Simulation summary

GGA-PBEsol gives GeSiC (Imm2, no. 44) (+2% biaxial strain parallel to (001)) a density of states within about 0.2 eV of the Fermi energy of 0.055 states/eV per atom and an average in-plane stress (tensile positive) of 4.296 GPa.

rev-vdW-DF2 gives HfMoSeTe3 (P3m1, no. 156) (-1% biaxial strain parallel to (0001)) a density of states within about 0.2 eV of the Fermi energy of 0.354 states/eV per atom, a strain energy per atom of 1.511 meV/atom and an average in-plane stress (tensile positive) of -0.931 GPa.

PET-OMat-S (machine-learned potential) predicts that Co3PdFe3 (R3, no. 146) has an elastic stiffness constant C44 of 38.47 GPa.

PET-OMAD-S (machine-learned potential) predicts that PbPt2S2Te (P-4m2, no. 115) has a lowest optical phonon frequency at Γ (imaginary shown as negative) of 10.42 1/cm.

r²SCAN+SOC predicts that TaZrW2 (P2/m) has a calculated Eg of 0.00 eV.

GFN1-xTB (tight binding) gives SiSn (P63mc, no. 186) a Voigt–Reuss–Hill shear modulus of 22.20 GPa, a Young's modulus E in the Hill approximation of 59.65 GPa, a total energy with respect to the P3m1 structure of 103.3 meV/atom, a ν_VRH of 0.343, a Vickers hardness (empirical model) of 3.353 GPa and a longitudinal sound speed in the polycrystalline material of 4.582 km/s.

HSE gives a free-standing 2D crystal of GeSe (germanium(II) selenide) (+2% in-plane uniaxial strain perpendicular to the shortest lattice vector, other dimensions fixed) a calculated lowest direct band-gap energy E_dir of 1.377 eV.

HSE06@PBE gives MgGeO2 (P4mm) a calculated Eg of 2.04 eV.

r²SCAN gives Ni8In3Bi (P-6m2) a density of states within about 0.4 eV of the Fermi energy of 0.711 states/eV per atom.

LDA gives Mg2InN (Cmcm, no. 63) a calculated Eg of 0.00 eV.

PET-OMat-S (machine-learned potential) predicts that LiYTe2 (R-3m, no. 166) has a formation energy per atom of -1.32 eV per atom.

GGA-PBE gives Ti2CoCu (P4/mmm, no. 123) (-2% biaxial strain parallel to (100)) a density of states within about 0.2 eV of the Fermi energy of 1.265 states/eV per atom, a spin polarization around the Fermi energy of 3.50 %, a largest atomic spin magnetic moment of 0.546 Bohr magnetons, a strain energy per atom of 4.055 meV/atom and an average in-plane stress (tensile positive) of -1.458 GPa.

GGA-PBE predicts that vacancy-ordered double perovskite K2PtBr6 (Fm-3m) (at 2 GPa) has a mean atomic volume of 29.5 A^3/atom. As measured, K2PtBr6 (Fm-3m) at ambient pressure has a volume of 30.80 Å³/atom (diffraction).

GGA-PBE predicts that a free-standing 2D crystal of Bi2SeTe2 (in-plane uniaxial ε = +1%, ⊥ shortest lattice translation) has a CBM effective mass of 0.10 m_0.

optB88-vdW gives Li2GeMoO6 (R-3, no. 148) (under an applied pressure of 8 GPa) a hole effective mass mh* harmonically averaged over directions of 1.867 m_0.

GGA-PBE predicts that PbSiCSe (R3m, no. 160) (under an applied pressure of 2 GPa) has a mean atomic volume of 23.1 A^3/atom.

SCC-DFTB (tight binding) gives R8 Si (R-3) a calculated lowest direct band-gap energy E_dir of 0.826 eV. When Si (phase not stated) is measured, the smallest direct gap is 3.4 eV (4 K).

r²SCAN predicts that InGeSbTe4 (I-4m2, no. 119) has a mean atomic volume of 31.2 A^3/atom.

r²SCAN+rVV10 gives TaWS2Se2 (P3m1, no. 156) (-1.5% biaxial strain parallel to (0001)) a mean atomic volume of 19.6 A^3/atom.

GGA-PBEsol gives CuCo5O8 (F-43m, no. 216) a largest atomic spin magnetic moment of 2.315 Bohr magnetons.

GGA-PBEsol gives a sheet of Ga2SeS (+2% biaxial strain in its plane) an average nearest-neighbor distance of 2.423 angstrom, a vertical height h between the lowest and highest atoms of 4.658 angstrom, a shortest center-to-vertex distance in the Ga coordination polyhedron of 2.391 angstrom and a longest Ga–X distance (X = first-shell neighbor) of 2.466 angstrom.

GGA-PBEsol predicts that Na5Cl3Br2 (Immm, no. 71) has a calculated Eg of 4.22 eV.

GGA-PBEsol gives HgTe (mercury(II) telluride) (P3221, no. 154) ((0001) plane strained biaxially by +2.25%, remaining dimensions unchanged) (remark: without LO-TO splitting) a maximum zone-center phonon frequency (no LO-TO splitting) of 165 1/cm. When HgTe (zinc blende, F-43m) is measured, the highest zone-centre phonon is 116 cm⁻¹ (film, 1.5 K, resonant Raman scattering).

GGA-PBEsol predicts that WMo2C3 (P-6m2, no. 187) has a bulk elastic modulus of 385 GPa.